First-principles data

monoclinic W4S4Se3Te in Pm, no. 6
functional: rev-vdW-DF2
E_f: -0.7 eV per atom

cristobalite-type BPO4 in I-4, no. 82
functional: DFT-PBEsol
E_f: -2.4 eV per atom

monoclinic yttrium scandium indium nitride (YScIn2N4) in Cm, no. 8
functional: DFT-PBE
E_f: -0.7 eV per atom

Eu2MnSi2O7 in P-421m
functional: PBE+U
E_f: -3.2 eV per atom

tetragonal titanium molybdenum nitride (TiMoN2) in P4/mmm, no. 123
functional: DFT-r2SCAN
E_f: -1.0 eV per atom

Ti3W3Al2C4 in P3m1
functional: r2SCAN+SOC
remark: doubtful: it includes the strain energy of another functional's geometry
E_f: -0.5 eV per atom

orthorhombic tungsten rhenium cobalt phosphide (WReCo2P2) in Pmn21, no. 31
functional: DFT-PBE
E_f: -0.4 eV per atom

tetragonal europium hydride (EuH2) in P42/mnm, no. 136
functional: DFT-PBEsol
E_f: -0.4 eV per atom

trigonal lanthanum titanium oxide (LaTiO3) in P-3m1, no. 164
functional: DFT-PBEsol
remark: doubtful: it includes the strain energy of another functional's geometry
E_f: -2.9 eV per atom

M'-YTaO4 in P2/c, no. 13, Pc starting geometry
functional: DFT-PBEsol
E_f: -3.4 eV per atom
expt.: formation enthalpy -2067 kJ/mol, or -3.571 eV/atom (M' monoclinic, powder, 298 K, oxide melt solution calorimetry with literature oxide enthalpies)

hexagonal AlB7As8 in P-6m2, no. 187
functional: rev-vdW-DF2
remark: doubtful: it includes the strain energy of another functional's geometry
E_f: 0.6 eV per atom

rhombohedral scandium indium gallium selenide (Sc2InGaSe6) in R3, no. 146
functional: vdW-DF-cx
E_f: -1.1 eV per atom